Simulation summary

HSEsol gives MgSiSb2 [I-42d] a volume of 29 Å³ per atom.

r²SCAN+U gives tetragonal Ni5SnF12 [I41md, #109] a volume of 12 Å³ per atom.

r2SCAN meta-GGA predicts that tetragonal BaIr2O5 [P4/mmm, #123] has a volume of 13 Å³ per atom.

r2SCAN meta-GGA predicts that Y3Rh2Sb3 [C2/m] has a volume of 24 Å³ per atom.

r2SCAN meta-GGA gives monoclinic BaBiCuF7 [P21/c, #14] a volume of 14 Å³ per atom.

r2SCAN meta-GGA gives orthorhombic CuFeVO5 [Pnma, #62] a volume of 12 Å³ per atom.

r2SCAN meta-GGA predicts that tetragonal SrInAlO4 [I4mm, #107] has a volume of 12 Å³ per atom.

r2SCAN meta-GGA predicts that triclinic BaWF8 [P-1, #2] has a volume of 15 Å³ per atom.

r²SCAN+rVV10 predicts that Mg3WP4 [Pca21] has a volume of 17 Å³ per atom.

r²SCAN+rVV10 predicts that 1T-VSe2 [P-3m1] has a volume of 21 Å³ per atom.

r2SCAN meta-GGA gives ZnO (zinc oxide) (spin-unpolarized) a volume of 12 Å³ per atom. When ZnO (P63mc) is measured, the volume is 11.80 Å³/atom (diffraction).

r²SCAN+rVV10 predicts that trigonal MnNb3Se8 [P-3m1, #164] has a volume of 22 Å³ per atom.

r²SCAN+rVV10 gives monoclinic RhSbTeO6 [P21, #4] a volume of 12 Å³ per atom.

r²SCAN+U predicts that monoclinic Ba2MnF7 [C2/c, #15] has a volume of 16 Å³ per atom.

r²SCAN+rVV10 gives orthorhombic Ti3Cu3Sb4 [Fdd2, #43] a volume of 19 Å³ per atom.

DFT (PBEsol) gives NaFe4N4 [I4/m] a volume of 9 Å³ per atom.

r²SCAN+U+rVV10 predicts that tetragonal CuAl2O4 (copper aluminate) [P42/mcm, #132] has a volume of 12 Å³ per atom. When CuAl2O4 (Fd-3m) is measured, the volume is 9.40 Å³/atom (diffraction).

r²SCAN+rVV10 predicts that monoclinic Sc2Ge2Te5 [C2/m, #12] has a volume of 28 Å³ per atom.

r2SCAN meta-GGA predicts that tetragonal MoCu3 [P4/mmm, #123] has a volume of 13 Å³ per atom.

r2SCAN meta-GGA gives chalcopyrite magnesium germanium phosphide a volume of 22 Å³ per atom.

r²SCAN+rVV10 gives monoclinic MoGeBi [Pm, #6] a volume of 22 Å³ per atom.

r2SCAN meta-GGA gives monoclinic TiTa3N6 [P21/c, #14] a volume of 11 Å³ per atom.

HSE06+D3 gives orthorhombic BeTe2O3F4 [Pmn21, #31] a volume of 14 Å³ per atom.

r2SCAN meta-GGA gives orthorhombic GeRu2O6 [Cmmm, #65] a volume of 10 Å³ per atom.

r²SCAN+rVV10 predicts that monoclinic Mn2HfSe4 [C2/c, #15] has a volume of 22 Å³ per atom.

r2SCAN meta-GGA gives orthorhombic LaRhB [Pnma, #62] a volume of 19 Å³ per atom.

r2SCAN meta-GGA gives orthorhombic Ti2CrSn4 [Cccm, #66] a volume of 21 Å³ per atom.

r2SCAN meta-GGA gives triclinic Mg2Ta2O5 [P-1, #2] a volume of 11 Å³ per atom.

r2SCAN meta-GGA gives monoclinic NiZn2Al [P21/m, #11] a volume of 14 Å³ per atom.

r2SCAN meta-GGA predicts that BiFeO3 [Cc] has a volume of 15 Å³ per atom. As measured, BiFeO3 (R3c) has a volume of 12.48 Å³/atom (diffraction).

r²SCAN+U+rVV10 predicts that orthorhombic V2O5 (vanadium pentoxide) [Pnma, #62] has a volume of 12 Å³ per atom. As measured, V2O5 (Pmmn) has a volume of 12.91 Å³/atom (diffraction).

r²SCAN+rVV10 predicts that rhombohedral La2ZnRhSe6 [R-3m, #166] has a volume of 25 Å³ per atom.